We ran WC on orthorhombic CsRbNiCl5 [#44] and found that its largest spin moment on one atom is 0.681 μB.

Experiment gives unstrained NiTiO3 (ilmenite, R-3) an ordered moment of 2.25 μB (for Ni). When ilmenite-type NiTiO3 (+1% uniaxial strain parallel to [0001]) is calculated with vdW-DF2, the largest spin moment on one atom is 1.535 μB.

We ran LAK on monoclinic ordered NiMo0.75W0.25O4 [#5] and found that its largest spin moment on one atom is 1.671 μB.

When monoclinic Ti2ZrMoS8 [#10] (-0.75% uniaxial strain parallel to [100]) is calculated with HSE12, the largest spin moment on one atom is 1.544 μB.

We ran OFR2 on monoclinic CsCr5Se8 [#12] (at a pressure of 0.5 GPa) and found that its largest spin moment on one atom is 3.074 μB.

We ran PBEsol+U on wolframite-type MnMoO4 [#13] (ε_biax = -2.25% in the (001) plane, all other strains zero) and found that its largest spin moment on one atom is 4.398 μB.

We ran rVV10 on monoclinic C4H8CuN2O4 [#14] (at a pressure of 4 GPa) and found that its largest spin moment on one atom is 0.605 μB.

When tetragonal Fr2NiF5 [#123] (keeping the Fr2PdF5 lattice) is calculated with r2SCAN, the largest spin moment on one atom is 0.935 μB.

When Na3Mn2BiO6 [C2] (+1.5% biaxial strain in the (001) plane) is calculated with mBJ, the largest spin moment on one atom is 3.574 μB.

When cubic CuCr4AlSe8 [#216] (-1% uniaxial strain parallel to [110]) is calculated with LDA, the largest spin moment on one atom is 3.250 μB.

We ran r2SCAN on monoclinic V3GaO8 [#8] (ferromagnetic) and found that its largest spin moment on one atom is 0.989 μB.

When K2MnGeF6 [R-3] (spins 120° spiral) is calculated with PBEsol, the largest spin moment on one atom is 4.499 μB and the energy relative to the parallel start is -5.133 meV per Mn atom.

We ran HSE06 on orthorhombic CrTiBr5 [#71] and found that its largest spin moment on one atom is 3.731 μB.

We ran PBEsol on Fe4PtPd [F-43m] (spins up-up-down-down) and found that its largest spin moment on one atom is 2.110 μB and its energy relative to the parallel start is 188.2 meV per Fe atom.

We ran HSE06 on cubic CaFe3O4 [#221] (120° magnetic order) and found that its largest spin moment on one atom is 3.520 μB and its energy relative to the parallel start is -4.680 meV per Fe atom.

When orthorhombic FeNbGe2 [#59] (spin spiral with a rotation angle of 90°) is calculated with PBEsol, the largest spin moment on one atom is 2.139 μB.

We ran HSE06 on CuMoO4-III [#2] (remark: not the ground state) and found that its largest spin moment on one atom is 0.769 μB.

When tetragonal Gd2MoO6 [#121] (at a pressure of 16 GPa) is calculated with r2SCAN, the largest spin moment on one atom is 6.744 μB.

When KMn3O6 [C2/m] is calculated with TASK, the largest spin moment on one atom is 3.408 μB.

We ran M06-2X on trigonal Rb2LiCrI6 [#164] (biaxially strained by -2.25% in the (0001) plane) and found that its largest spin moment on one atom is 3.311 μB.

When orthorhombic VOF2 [#44] (↑↑ spin arrangement) is calculated with rev-vdW-DF2, the largest spin moment on one atom is 1.027 μB.

We ran HSE06 on orthorhombic Fe2YO [#74] (-1.5% uniaxial strain parallel to [010]) and found that its largest spin moment on one atom is 2.591 μB.

Experimentally, NaMnO2 (C2/m) has an ordered moment of 2.92 μB (for Mn). We ran GAM on NaMnO2 [P2/c] and found that its largest spin moment on one atom is 3.700 μB.

When rhombohedral RbErS2 [#166] (+1% uniaxial strain parallel to [1-100]) is calculated with PBEsol, the largest spin moment on one atom is 2.752 μB, the energy relative to the unstrained cell is -30.82 meV/atom and the uniaxial stress, positive in tension is 0.704 GPa.

When RuInF6 [R-3m] is calculated with WC (remark: not the ground state), the largest spin moment on one atom is 1.889 μB.

We ran HSE06 on monoclinic In2VF6 [#12] (AFM stacking of FM (001) layers) and found that its largest spin moment on one atom is 1.029 μB.

When rhombohedral Mn2S3 [#167] (at a pressure of 4.5 GPa) is calculated with HSE06, the largest spin moment on one atom is 3.335 μB.

We ran HSE06 on rhombohedral LiOsBr6 [#166] (at a pressure of 1 GPa) and found that its largest spin moment on one atom is 2.199 μB.

When CoMnVS4 [Cm] (spins parallel) is calculated with AM05, the largest spin moment on one atom is 1.242 μB.

We ran r2SCAN on tetragonal CrO [#131] (biaxially strained by -1.6% in the (001) plane) and found that its largest spin moment on one atom is 3.374 μB, its energy relative to the unstrained cell is 3.727 meV/atom and its mean in-plane stress, positive in tension is -2.908 GPa.

When SrCuCrS3 [P21/m] (spins parallel) is calculated with PBEsol, the largest spin moment on one atom is 2.795 μB.

When rhombohedral Mg2NiGaO6 [#146] is calculated with optB86b-vdW, the largest spin moment on one atom is 0.227 μB.